Computed values

Crystal	Symmetry	Case	Functional	Result	measured
CsHgSbSe3	Cmcm, orthorhombic	-	r²SCAN	volume 32 Å³ per atom	-
rubidium hexafluorotantalate	R-3m, rhombohedral	-	r²SCAN	volume 17 Å³ per atom	-
güggenite (Cu2MgO3)	-	-	r²SCAN	theoretical least direct gap 1.38 eV	band gap 1.0 eV
CdZnAsBr7	P63mc	-	HSE06	theoretical least direct gap 1.93 eV	-
Ba2MnPt3	P63/mmc, hexagonal	-	r2SCAN+rVV10	formation energy -0.7 eV per atom	-
KTlMnO4	P-3m1, trigonal	bands: r2scan, kelvin: 600	r2SCAN+DMFT on the frontier bands at 600 K, paramagnetic	paramagnet's gap by DMFT on the frontier bands 2.9 eV; paramagnet's lasting local moment along one axis by DMFT on the frontier bands 1 μB; instantaneous local moment along one axis by DMFT on the frontier bands 1 μB	-
Zr2AuAl3	P63/mmc, hexagonal	-	r²SCAN	net magnetic moment 0.1 μB per atom	-
Be2BrF3	P21, monoclinic	-	HSE06	theoretical least direct gap 7.08 eV	-